Computed values

At the DFT (PBE) level, rhombohedral Cd₇S₂Se₅ [R3m] shows a mass density of 5.145 g/cm3, an avg. NN distance rNN of 2.638 Å, a unit-cell parameter a of 4.330 Å, a unit cell dimension c of 74.30 Å and a ⟨d⟩ from the Cd site to its 4 NNs of 2.653 Å. According to DFT (PBEsol), orthorhombic ordered InTe₀.₂₅Se₀.₂₅S₀.₅ [Fmm2] has a volume of 26.8 Å3/atom. According to MACE-MPA-0 (machine-learned potential), orthorhombic BaPbHf₂O₆ [Pmm2] (remark: without LO-TO splitting) has a top zone-centre optical mode of 710 cm^-1. At the SevenNet-0 (machine-learned potential) level, monoclinic HfTaC₂ [P2/m] (uniaxially strained by +3.6% along [100], zero transverse strain) shows an E_strained − E_unstrained of 20.86 meV/atom and a uniaxial stress σ (positive in tension) of 15.24 GPa. According to DFT (PBE), SnSi4C5 [R3m] has a calculated Eg of 1.09 eV. In the lab, TiCu (P4/nmm) shows a formation enthalpy of -19.2 kJ/mol, or -0.0995 eV/atom (powder, high-temperature calorimetry). At the DFT (PBEsol) level, B2 TiCu [Pm3̄m] (CsCl-type before relaxation) (remark: doubtful: it includes the strain energy of another functional's geometry) shows a ΔHf of -0.02 eV/atom. According to PET-OMAD-S (machine-learned potential), cubic PtInAl [F4̄3m] has a longitudinal wave velocity of the polycrystalline aggregate of 3.957 km/s, a polycrystalline transverse sound velocity of 1.701 km/s and a Debye characteristic temperature from elastic data of 212.6 K. According to DFT (PBE), a 2D sheet of GeBiSbTe₄ (in-plane uniaxial ε = +1%, ⊥ shortest lattice translation) has an avg. NN distance rNN of 3.006 Å, a thickness d from the bottommost to the topmost atom of 11.19 Å, a smallest first-neighbour distance of tellurium of 2.845 Å, a longest Te bond length in the first coordination shell of 3.319 Å and a transverse in-plane strain ε_trans of -0.242 %.